Sn2Ge3Se4Te (I4mm); PET-MAD-S 1.6 (machine-learned potential); frequency of the lowest Γ-point optical mode (negative values denote imaginary frequencies): -109.5 cm^-1
CsRbGe2Cl6 (Pm), +1.6% uniaxial strain along [100]; SevenNet-0 (machine-learned potential); elastic strain energy: 0.296 meV per atom; uniaxial tensile stress (negative in compression): 0.162 GPa
K2AuP (Cmcm); PBE+D3(BJ); volume: 27.1 Å³ per atom; vs experiment: volume = 27.90 Å³/atom (diffraction)
Ta2TiC3 (P-3m1); DFT (PBE); density of states within about 0.2 eV of the Fermi energy: 0.315 states/eV per atom
Hf3ZrTa2N6 (C2), uniaxial strain ∥ [001]: +2.4%; DFT (PBE); d_max from Hf to its first coordination shell: 2.321 angstrom; average lateral strain: -0.661 %
LaRh3B (Pm-3m), +0.75% uniaxial strain along [001]; DFT (PBEsol); D_calc: 10.07 g/cc; average nearest-neighbour interatomic distance: 2.286 angstrom; minimum first-shell distance around B: 2.108 angstrom; d_max from B to its first coordination shell: 2.128 angstrom; average lateral strain: -0.195 %
Hf5C2N3 (C2/m), (001) in-plane biaxial strain of -4.5%; DFT (PBE); volume: 11.3 Å³ per atom
GeSb2Te4 (GST124) (R3m), sheared by +3.6% between the [1-100] and [11-20] axes; rev-vdW-DF2; average nearest-neighbour interatomic distance: 2.973 angstrom; minimum first-shell distance around Sb: 2.992 angstrom; d_max from Sb to its first coordination shell: 3.218 angstrom
ilmenite LN; HSE06@PBE; theoretical direct band gap: 5.866 eV; vs experiment: LiNbO3 (R3c): smallest direct gap = 4.12 eV (optical absorption)
KMn2As2 (I4/mmm); DFT (PBE) (remark: not the ground state); D_calc: 4.776 g/cc; average nearest-neighbour interatomic distance: 2.599 angstrom; cell parameter a: 3.858 angstrom; cell length c: 13.96 angstrom; average distance from the Mn site to its 8 nearest neighbors: 2.560 angstrom
InGa3Al2N6 (Cm), uniaxial strain ∥ [010]: -1%; PET-OMAD-S+D3(BJ) (machine-learned potential); elastic strain energy: 0.904 meV per atom; uniaxial tensile stress (negative in compression): -2.545 GPa
L10 NiFe (P4/mmm); DFT (PBE); cell parameter a: 2.514 angstrom; cell length c: 3.576 angstrom; D_calc: 8.412 g/cc; average nearest-neighbour interatomic distance: 2.514 angstrom; closest interatomic contact involving nickel: 2.514 angstrom; vs experiment: a = 2.533, c = 3.582 Å (diffraction); NiFe (tetrataenite, P4/mmm): density = 8.275 g/cm³ (calculated from cell)
Cu4BiAs3S4 (Pm); DFT (PBEsol); cell parameter a: 5.413 angstrom; unit-cell parameter b: 3.860 angstrom; cell length c: 11.49 angstrom; D_calc: 5.646 g/cc; average nearest-neighbour interatomic distance: 2.290 angstrom; conventional unit-cell parameter β: 90.01 deg
YAu (Pm-3m), at the lattice parameters of YCu; r2SCAN meta-GGA; density of states within about 0.2 eV of the Fermi energy: 0.503 states/eV per atom; Fermi velocity averaged over the Fermi surface: 7.104 10⁵ m/s
Mn3ZnN (Pm-3m); BLYP (remark: not the ground state; doubtful; without LO-TO splitting); top zone-centre optical mode: 600 cm^-1
MoGeSi (I4mm), ε_biax = +3% in the (001) plane, all other strains zero; DFT (PBE); theoretical band gap: 0.00 eV